DFT results

* NdFeO3 (Pnma): r2SCAN+U formation energy from the elements -2.81 eV atom⁻¹ [lab value: formation enthalpy -1362 kJ/mol (298.15 K)]
* Fe5Mo3O12 (R-3, rhombohedral): r2SCAN+U formation energy from the elements -1.77 eV atom⁻¹
* FeCrO4 (I41md, tetragonal): r2SCAN+U formation energy from the elements -1.64 eV atom⁻¹
* Ba3Mo2As4 (Cmcm, orthorhombic): r2SCAN formation energy from the elements -0.94 eV atom⁻¹
* Zr3As (I4/mmm, tetragonal): r2SCAN formation energy from the elements -0.41 eV atom⁻¹
* Ca3RhBi3 (P-6m2, hexagonal): r2SCAN formation energy from the elements -0.72 eV atom⁻¹
* ThNi2 (P6/mmm): r2SCAN formation energy from the elements -0.37 eV atom⁻¹
* CaRuSiSe5 (P21, monoclinic): r2SCAN formation energy from the elements -0.75 eV atom⁻¹
* MnGaAlTe4 (Pmn21, orthorhombic): r2SCAN+rVV10 formation energy from the elements -0.46 eV atom⁻¹
* Zr2Zn2In (P4/mbm), no spin: r2SCAN formation energy from the elements -0.39 eV atom⁻¹
* W3Si4 (I4/mmm): r2SCAN formation energy from the elements -0.27 eV atom⁻¹
* CuHfVO5 (P1): r2SCAN formation energy from the elements -2.58 eV atom⁻¹
* Ni3Ga2Ge (P212121): r2SCAN formation energy from the elements -0.33 eV atom⁻¹
* Ag2CuPO4 (P21/c, monoclinic): r2SCAN+rVV10 formation energy from the elements -1.26 eV atom⁻¹
* Sr2RhO5 (P21/c, monoclinic): r2SCAN formation energy from the elements -1.94 eV atom⁻¹
* MgTaSbO6 (Pmn21, orthorhombic): r2SCAN+rVV10 formation energy from the elements -2.60 eV atom⁻¹
* SrAcFeReO6 (P4/mmm): r2SCAN+U formation energy from the elements -2.61 eV atom⁻¹
* Sc2SiBr2 (P-3m1, trigonal): r2SCAN formation energy from the elements -1.44 eV atom⁻¹
* ScNbVMn3 (P63mc, hexagonal): r2SCAN formation energy from the elements -0.06 eV atom⁻¹
* Cu2HgSn2O4 (P-3m1, trigonal): r2SCAN+rVV10 formation energy from the elements -0.93 eV atom⁻¹
* LiBa3RuNb4O15 (Pmc21, orthorhombic): r2SCAN formation energy from the elements -2.85 eV atom⁻¹
* Ni3Pd5 (Im-3m, cubic): r2SCAN formation energy from the elements 0.04 eV atom⁻¹
* BiSc2AlTe5 (P3m1, trigonal): r2SCAN+rVV10 formation energy from the elements -0.94 eV atom⁻¹
* HfInBiSe (P3m1): r2SCAN+rVV10 formation energy from the elements -0.49 eV atom⁻¹